First-principles data

With PBE0, we obtain for SiO<sub>2</sub> (I4<sub>1</sub>/amd, #141) a calculated E<sub>g</sub> (direct) of 9.467 eV. Experimentally, SiO2 (P42/mnm) has an optical gap of 8.75 eV (single crystal, 290 K, optical absorption threshold). Calculations on MgTe (F-43m) with PBE0@PBE yield a calculated E<sub>g</sub> (direct) of 3.782 eV. As measured, MgTe (F-43m) has a band gap of 3.5 eV (quoted in the Experimental column of Table 1). Calculations on Ga4TeSeS2 (P3m1) (-2% equibiaxial strain in (0001)) with PBE0 yield a calculated E<sub>g</sub> (direct) of 1.729 eV. With r²SCAN, we obtain for SrZn<sub>2</sub>Sb<sub>2</sub> (P-3m1, #164) (pressure: 8 GPa) a calculated E<sub>g</sub> (direct) of 0.203 eV. In experiments on SrZn2Sb2 (P-3m1) at ambient pressure, the band gap is 0.27 eV (polycrystal, thermal gap from the Seebeck maximum). Calculations on Cu<sub>2</sub>InAlO<sub>4</sub> (P-3m1, #164) (fixed Cu<sub>2</sub>InGaO<sub>4</sub> cell) with HSE06 yield a calculated E<sub>g</sub> (direct) of 3.030 eV. With LAK, we obtain for ferroelectric orthorhombic ZrO<sub>2</sub> (under biaxial strain of +2% in the (001) plane) a calculated E<sub>g</sub> (direct) of 4.704 eV. Measurements on unstrained ZrO2 (monoclinic, P21/c) find a smallest direct gap of 5.3 eV (electron energy loss spectroscopy). With PBE0@PBE, we obtain for Mg4SnSiO8 (F-43m) (+1.5% biaxial strain in the (001) plane) a calculated E<sub>g</sub> (direct) of 5.359 eV. Calculations on TiO<sub>2</sub> (P4<sub>2</sub>/nmc, #137) (fixed HfO<sub>2</sub> cell) with PBEsol yield a calculated E<sub>g</sub> (direct) of 2.061 eV. Experiment gives unstrained TiO2 (anatase, I41/amd) a smallest direct gap of 3.5 eV. With HSEsol, we obtain for cubic spinel ZnIn<sub>2</sub>O<sub>4</sub> a calculated E<sub>g</sub> (direct) of 2.636 eV. Calculations on In<sub>6</sub>GaAlN<sub>8</sub> (Pm, #6) (pressure: 6 GPa) with HSE06@PBE yield a calculated E<sub>g</sub> (direct) of 1.066 eV. Calculations on Hf<sub>2</sub>ZrSiS<sub>8</sub> (Pmm2, #25) (pressure: 4.5 GPa) with HSEsol yield a calculated E<sub>g</sub> (direct) of 1.039 eV. Calculations on GaAlB<sub>2</sub>N<sub>4</sub> (P3m1, #156) with LDA (remark: doubtful: the gap is so narrow that the bands may be crossed or inverted) yield a calculated E<sub>g</sub> (direct) of 0.762 eV. With PBE0@PBE, we obtain for AlAsO4 (P3121) (+3% biaxial strain in the (0001) plane) a calculated E<sub>g</sub> (direct) of 6.762 eV. Calculations on GeSi<sub>2</sub>O<sub>6</sub> (C2, #5) with PBE yield a calculated E<sub>g</sub> (direct) of 4.742 eV. With HSE06@PBE, we obtain for Zr3N4 (Fd-3m) a calculated E<sub>g</sub> (direct) of 1.982 eV. When Zr3N4 (cubic Th3P4 type, I-43d) is measured, the band gap is 1.6 eV (direct; spectroscopy combined with theory, soft X-ray spectroscopy). With PBE, we obtain for Te<sub>2</sub>PbO<sub>6</sub> (P2<sub>1</sub>/c, #14) a calculated E<sub>g</sub> (direct) of 1.982 eV. With PBE0, we obtain for BiVC<sub>2</sub> (R3m, #160) a calculated E<sub>g</sub> (direct) of 1.651 eV. With r²SCAN, we obtain for MgAl<sub>2</sub>S<sub>4</sub> (Fd-3m, #227) a calculated E<sub>g</sub> (direct) of 3.030 eV. In experiments on MgAl2S4 (Pnma), the optical gap is 4.33 eV (at 13 K, by optical absorption, on a single crystal). Calculations on Zr<sub>3</sub>Ge<sub>3</sub>N<sub>8</sub> (R3, #146) with r²SCAN yield a calculated E<sub>g</sub> (direct) of 1.643 eV. With HSE03, we obtain for Cu<sub>2</sub>ClI (P3m1, #156) a calculated E<sub>g</sub> (direct) of 1.793 eV. Calculations on Sc<sub>3</sub>AlN<sub>4</sub> (R-3m, #166) with LDA (remark: doubtful: the gap is so narrow that the bands may be crossed or inverted) yield a calculated E<sub>g</sub> (direct) of 1.365 eV. Calculations on K<sub>3</sub>Sb (P6<sub>3</sub>/mmc, #194) with GW (G0W0@PBE) yield a calculated E<sub>g</sub> (direct) of 0.831 eV. As measured, K3Sb (P63/mmc) has a band gap of 1.1 eV (hexagonal, Na3As type, n-type). With PBE, we obtain for SnGeSiN<sub>4</sub> (Pm, #6) (under biaxial strain of -3.6% in the (100) plane) a calculated E<sub>g</sub> (direct) of 1.729 eV. Calculations on YTaO<sub>4</sub> (P-4m2, #115) with HSE06@PBE yield a calculated E<sub>g</sub> (direct) of 4.822 eV. In experiments on YTaO4 (C2/c), the band gap is 5.0 eV (transmittance).